DFT results

Task: estimate the WC result for AgCuCoSn (space group F-43m, cubic) (at 10 GPa) (remark: doubtful).
Answer: maximum spin magnetic moment on a single atom 0.000 Bohr magnetons

Task: estimate the r2SCAN result for La4CuFeO8 (space group Cmmm, orthorhombic).
Answer: maximum spin magnetic moment on a single atom 3.490 Bohr magnetons

Q: What does PBE+U give for SrV2CrO7 (space group Pmmn, orthorhombic)?
A: The maximum spin magnetic moment on a single atom is 2.180 Bohr magnetons.

Q: What does r2SCAN give for Sr2RuMnO6 (space group I4/m, tetragonal)?
A: The maximum spin magnetic moment on a single atom is 3.600 Bohr magnetons.

Q: What does WC give for LiVF3 (space group R-3) (-3% biaxial strain in the (0001) plane)?
A: The maximum spin magnetic moment on a single atom is 2.077 Bohr magnetons.

When Sr3ZnIrO6 (R-3c) is measured, the ordered moment is 0.87 μB (for Ir, at 1.5 K, by neutron diffraction, on a powder).
Q: What does PBEsol give for Sr3ZnIrO6 (space group R-3c, rhombohedral)?
A: The maximum spin magnetic moment on a single atom is 0.554 Bohr magnetons.

Q: What does PBE+U give for RbNiP3O9 (space group P-6c2)?
A: The maximum spin magnetic moment on a single atom is 1.840 Bohr magnetons.

Task: estimate the PBE+D3(BJ) result for ordered VSnS3.5Se0.5 (space group P3m1, trigonal) (+1% uniaxial strain along [11-20]).
Answer: maximum spin magnetic moment on a single atom 1.102 Bohr magnetons, ΔE vs. the undeformed cell 0.480 meV atom⁻¹ and uniaxial tensile stress (negative in compression) 0.883 GPa

Q: What does B3LYP give for TiFeI6 (space group R3, rhombohedral)?
A: The maximum spin magnetic moment on a single atom is 3.576 Bohr magnetons.

Q: What does PBE+U give for Li2Cr3BiO8 (space group R-3m, rhombohedral)?
A: The maximum spin magnetic moment on a single atom is 2.940 Bohr magnetons.

Q: What does PBEsol+U give for BiFe2AlO6 (space group R3, rhombohedral) (+1.2% shear strain between [1-100] and [0001])?
A: The maximum spin magnetic moment on a single atom is 4.277 Bohr magnetons.

Task: estimate the optB86b-vdW+U result for zincochromite (ZnCr2O4) (-2.4% biaxial strain in the (001) plane) (remark: not the ground state).
Answer: maximum spin magnetic moment on a single atom 2.924 Bohr magnetons

Q: What does RPBE give for Fe2IrPd (space group P4/mmm) (+0.8% biaxial strain in the (001) plane)?
A: The maximum spin magnetic moment on a single atom is 2.889 Bohr magnetons.

Q: What does PBE give for NaFe2O3 (space group P-3m1, trigonal) (-0.75% uniaxial strain along [1-100]) (remark: not the ground state)?
A: The maximum spin magnetic moment on a single atom is 3.635 Bohr magnetons, the ΔE vs. the undeformed cell is 0.320 meV atom⁻¹ and the uniaxial tensile stress (negative in compression) is -1.311 GPa.

Q: What does PBE+U give for CuCdCrF6 (space group P-31c, trigonal)?
A: The maximum spin magnetic moment on a single atom is 3.000 Bohr magnetons.

Task: estimate the r2SCAN result for CuAgCr2Ti2S8 (space group Imm2) (+1% uniaxial strain along [100]).
Answer: maximum spin magnetic moment on a single atom 2.999 Bohr magnetons, ΔE vs. the undeformed cell 0.553 meV atom⁻¹ and uniaxial tensile stress (negative in compression) 1.030 GPa

Measurements on Sr2NiMoO6 (I4/m) find an ordered moment of 1.88 μB (for Ni, 20 K, neutron powder diffraction).
Task: estimate the LDA result for Sr2NiMoO6 (space group Fm-3m).
Answer: maximum spin magnetic moment on a single atom 1.523 Bohr magnetons

Q: What does HSE06 give for MnFe7N2 (space group P4/mmm, tetragonal)?
A: The maximum spin magnetic moment on a single atom is 3.928 Bohr magnetons.

Q: What does PBE give for Cs3CeBr6 (space group Fm-3m, cubic) (at 1.5 GPa)?
A: The maximum spin magnetic moment on a single atom is 0.944 Bohr magnetons.

Task: estimate the r2SCAN result for Rb4CuMnF8 (space group I4/mcm, tetragonal).
Answer: maximum spin magnetic moment on a single atom 4.620 Bohr magnetons

Q: What does RPBE+U give for H2CoSeO5 (space group C2/c)?
A: The maximum spin magnetic moment on a single atom is 2.753 Bohr magnetons.

Q: What does PBE+D3(BJ) give for TaReSe3Te (space group P3m1, trigonal) (at 3 GPa) (remark: doubtful)?
A: The maximum spin magnetic moment on a single atom is 0.347 Bohr magnetons.

Task: estimate the SCAN result for Bi2FeAlO6 (space group R3, rhombohedral) (+1.5% biaxial strain in the (0001) plane).
Answer: maximum spin magnetic moment on a single atom 4.097 Bohr magnetons

Task: estimate the PBE+U result for FeIn2O4 (space group Imma, orthorhombic).
Answer: maximum spin magnetic moment on a single atom 3.740 Bohr magnetons

Task: estimate the r2SCAN result for VAlO3 (space group R3c) (spins ferromagnetic).
Answer: maximum spin magnetic moment on a single atom 1.878 Bohr magnetons

Q: What does HSE06 give for Hf2VN3 (space group P2/m)?
A: The maximum spin magnetic moment on a single atom is 2.226 Bohr magnetons.

Q: What does r2SCAN give for NbTi3Se8 (space group P-4m2, tetragonal) (at 1 GPa)?
A: The maximum spin magnetic moment on a single atom is 0.663 Bohr magnetons.

Task: estimate the HSE06 result for a two-dimensional crystal of FeTe.
Answer: maximum spin magnetic moment on a single atom 2.879 Bohr magnetons

Q: What does PBEsol give for EuSnO2Cl2 (space group P4mm, tetragonal)?
A: The maximum spin magnetic moment on a single atom is 6.215 Bohr magnetons.

Q: What does PBE+U give for Ba2Ni7F18 (space group P-1)?
A: The maximum spin magnetic moment on a single atom is 1.840 Bohr magnetons.

Q: What does r2SCAN give for NaMn2O3 (space group R-3m)?
A: The maximum spin magnetic moment on a single atom is 4.390 Bohr magnetons.

Task: estimate the PBE result for GdLaPt4 (space group F-43m, cubic).
Answer: maximum spin magnetic moment on a single atom 6.900 Bohr magnetons